Calculated properties

Formula & Symmetry & Functional & Remark & Formation energy per atom [eV/atom] & measured \\
\hline
Ge2In2STe4 & P-3m1, trigonal & rev-vdW-DF2 & - & -0.22 & - \\
Sc3SbS3 & Cm, monoclinic & DFT (PBEsol) & - & -1.24 & - \\
ZrTaPt & P4/nmm, tetragonal & DFT (PBEsol) & - & -0.47 & - \\
Ca3MgCu2 & P4/mmm, tetragonal & DFT-LDA & - & -0.05 & - \\
PtB2 & Pmmn, orthorhombic & DFT (PBEsol) & - & 0.15 & - \\
CdIn4As4S & R3m, rhombohedral & DFT (PBEsol) & - & -0.27 & - \\
Ag3SiF7 & Cm, monoclinic & MS0 & doubtful: it includes the strain energy of another functional's geometry & -1.92 & - \\
ordered In0.25Ga1.25Al0.5O3 & P1, triclinic & MACE-MPA-0 (machine-learned potential) & - & -2.22 & - \\
RbKO & R-3m, rhombohedral & DFT-LDA & doubtful: it includes the strain energy of another functional's geometry & -1.22 & - \\
Cu3Si2 & R-3m, rhombohedral & DFT (PBEsol) & - & 0.02 & - \\
Ca2RhPt3 & R-3m, rhombohedral & rev-vdW-DF2 & - & -0.86 & - \\
CaZn2O3 & Immm, orthorhombic & r2SCAN+D3(BJ) & doubtful: it includes the strain energy of another functional's geometry & -2.12 & - \\
Ti2RhPtZn2 & P-6m2, hexagonal & DFT (r2SCAN) & - & -0.64 & - \\
Ca2SrO3 & P-3m1, trigonal & DFT (PBEsol) & - & -2.97 & - \\
Au2AgIn & P4/mmm, tetragonal & DFT (PBEsol) & - & -0.11 & - \\
ZnInAsSe & R3m, rhombohedral & optB88-vdW & - & -0.42 & - \\
Zn2As2O7 & C2/c, monoclinic & MACE-MPA-0 (machine-learned potential) & - & -1.46 & - \\
YAu5As & P4/mmm, tetragonal & DFT-LDA & doubtful: it includes the strain energy of another functional's geometry & -0.24 & - \\
NiSiGe & F-43m, cubic & LAK & - & -0.06 & - \\
Al3B2P3Sb2 & R3m, rhombohedral & MACE-MPA-0 (machine-learned potential) & - & -0.08 & - \\
Cd4SbAsBr2 & I-4 & r2SCAN+SOC & doubtful: it includes the strain energy of another functional's geometry & -0.49 & - \\
MgSn3O4 & I4mm & rVV10 & - & -1.67 & - \\
TiNbO4 & Cmmm, orthorhombic & hybrid DFT (HSE06) & doubtful: the run may have ended in a false, metastable or unconverged electronic or spin state & -2.88 & - \\
Zr2Al3 & P4/m & DFT-LDA & - & -0.52 & Zr2Al3 (Fdd2): formation enthalpy -270 kJ/mol, or -0.57 eV/atom (Knudsen effusion) \\